First-principles data

Task: estimate the DFT (r2SCAN) result for orthorhombic ordered Sn0.125Ge0.125Si0.75 in Amm2, No. 38 (under uniaxial strain of -1.6% in the [010] direction).
Answer: cell parameter a 3.963 Å, unit-cell parameter b 7.805 Å, c-axis length 11.30 Å, density 3.421 g/cc, nearest-neighbor distance averaged over all atoms 2.384 Å and shortest center-to-vertex distance in the Sn coordination polyhedron 2.513 Å

Task: estimate the PBE0 result for orthorhombic GeSi2O6 in C222, No. 21 (uniaxial [001] strain of +1%, laterally clamped).
Answer: calculated smallest valence-to-conduction band gap at the same k-point 7.387 eV

Q: What does DFT (r2SCAN) give for Ta10Ge3Si3 in Fmm2?
A: The cell parameter a is 9.303 Å, the unit-cell parameter b is 11.98 Å, the c-axis length is 9.301 Å, the density is 13.53 g/cc, the nearest-neighbor distance averaged over all atoms is 2.597 Å and the shortest center-to-vertex distance in the Ta coordination polyhedron is 2.552 Å.

Task: estimate the DFT (PBEsol) result for orthorhombic PdPtNi2 in Pmm2, No. 25.
Answer: cell volume per atom 13 Å3/atom

Task: estimate the optB86b-vdW result for rhombohedral ordered Sn0.25Si0.75O2 in R3m, No. 160.
Answer: calculated smallest valence-to-conduction band gap at the same k-point 3.169 eV

Task: estimate the PBEsol0 result for Al2PAs in P-4m2.
Answer: calculated VBM–CBM gap 2.6 eV

Task: estimate the PBE+D3(BJ) result for alpha-V2O5 in Pmmn, No. 59.
Answer: cell parameter a 3.551 Å, unit-cell parameter b 11.64 Å, density 3.355 g/cc, nearest-neighbor distance averaged over all atoms 1.702 Å, shortest center-to-vertex distance in the O coordination polyhedron 1.594 Å and distance from O to its farthest first-shell neighbor 2.051 Å
Measurements on it find a = 3.571, b = 11.544, c = 4.383 Å (diffraction, on the paper's own axes) and a density of 3.35 g/cm³ (298 K).

Task: estimate the HSE06@PBE result for monoclinic GeSi2N4 in P21/m, No. 11.
Answer: calculated smallest valence-to-conduction band gap at the same k-point 5.384 eV

Task: estimate the DFT (PBEsol) result for ZnTiO3 in R3c (on the lattice of ZnZrO3).
Answer: calculated VBM–CBM gap 3.0 eV
Experimentally, unstrained ZnTiO3 (R-3) has a band gap of 3.1 eV.

Q: What does rigid-ion Morse (force field) give for Ruddlesden-Popper Sr2ZrO4 (under uniaxial strain of -0.5% in the [110] direction)?
A: The cell volume per atom is 16 Å3/atom.

Q: What does HSE06@PBE give for orthorhombic HfSiO4 in Cmmm, No. 65 ([010], [100] shear strain component = +3%)?
A: The calculated VBM–CBM gap is 3.8 eV.
In the lab, unstrained HfSiO4 (amorphous) shows a band gap of 6.0 eV.

Q: What does DFT-LDA give for trigonal Ge2Ga2Se5 in P-3m1, No. 164 (remark: without LO-TO splitting)?
A: The highest Γ-point phonon frequency is 235 1/cm.